1T-NbS2 (P-3m1), -0.5% uniaxial strain along [0001]
functional: r2SCAN+D3(BJ)
lattice constant a: 3.366 Å
lattice constant c: 5.835 Å
density: 4.554 g/cm³
mean distance to the nearest neighbour: 2.470 Å
shortest distance from Nb to its first shell of neighbours: 2.470 Å
longest distance from Nb to its first shell of neighbours: 2.470 Å
observed: NbS2 (P-3m1): a = 3.42, c = 5.938 Å (film, 293 K, synchrotron powder XRD); unstrained NbS2 (phase not stated): density 4.4 g/cm³

CsCuF6 (R-3)
functional: HSE06
formation energy: -1.36 eV per atom

Au2CuIn4 (R-3m), on the lattice of Au2CuSn4
functional: PBEsol
density of states within about 0.2 eV of the Fermi level: 0.390 states/eV per atom

SnSb2O6 (C2/c), -0.8% biaxial strain in the (001) plane
functional: r2SCAN
calculated band gap: 0.00 eV

Cs2PbZn2S4 (C2/m), -0.8% biaxial strain in the (001) plane
functional: r2SCAN
volume: 27.6 Å³ per atom

TaCu2 (I4/mmm)
functional: optB88-vdW
volume: 14.1 Å³ per atom

Ba2GeS3 (C2/c)
functional: LDA
formation energy: -1.55 eV per atom

IrCuO4 (I41md)
functional: SCAN+rVV10
density of states within about 0.4 eV of the Fermi level: 0.548 states/eV per atom

bismuth manganite (R3)
functional: PBEsol
remark: not the ground state
density: 8.721 g/cm³
mean distance to the nearest neighbour: 2.012 Å
lattice constant a: 5.525 Å
lattice constant c: 13.48 Å
mean distance from the Mn site to its 6 nearest neighbours: 2.002 Å
observed: BiMnO3 (perovskite): density 8.43 g/cm³ (from unit-cell volume)

HI (Fm-3m), at 1.5 GPa
functional: r2SCAN+rVV10
volume: 17.9 Å³ per atom
observed: HI (C2/c) at ambient pressure: volume 28.91 Å³/atom (diffraction)

MgZnSeTe (R3m)
functional: PET-MAD-S 1.6 (machine-learned potential)
remark: without LO-TO splitting
highest zone-center phonon frequency: 302 cm⁻¹

FeGe2F6 (P-1), -3% biaxial strain in the (001) plane, other dimensions held
functional: optPBE-vdW
net magnetic moment: 0.44 μB per atom

Cs5AuO2Te (P4/mmm), -1.5% uniaxial strain along [001]
functional: SCAN+rVV10
onset of strong absorption (10 per μm): 2.611 eV
reflectance at 589 nm: 13.54 %
refractive index at 589 nm: 2.164
extinction coefficient at 589 nm: 0.014
refractive index at 193 nm: 1.475
extinction coefficient at 193 nm: 0.990

Pt7Ge (Fm-3m), +1% uniaxial strain along [110]
functional: GFN1-xTB (tight binding)
energy relative to the unstrained cell: -0.439 meV/atom
uniaxial stress, positive in tension: -0.383 GPa

HfZr3Co4Pt4In4 (P-43m), spins parallel
functional: LDA
net magnetic moment: 0.25 μB per atom

CaTi2In4 (I4/mmm)
functional: rev-vdW-DF2
formation energy: -0.24 eV per atom

SrCaMg4Al4N8 (P1), +0.75% biaxial strain in the (001) plane
functional: vdW-DF2
volume: 12.9 Å³ per atom

NpRh2Si2 (I4/mmm)
functional: LDA
net magnetic moment: 0.75 μB per atom

Y4Ag2ZnGa (R-3m)
functional: r2SCAN-L
calculated band gap: 0.00 eV

GeTeF6 (R-3), at 5 GPa
functional: LDA
calculated smallest direct gap: 2.303 eV

HfPtIn5 (P4/mmm)
functional: PBEsol
volume: 21.7 Å³ per atom

ordered Ta0.5Nb0.5Ni2 (P-3m1)
functional: r2SCAN
volume: 12.6 Å³ per atom

Au5AgSb (P4/mmm)
functional: vdW-DF
bulk modulus: 95 GPa

Sc4CSeS2 (P-1)
functional: PBEsol
density of states within about 0.4 eV of the Fermi level: 0.322 states/eV per atom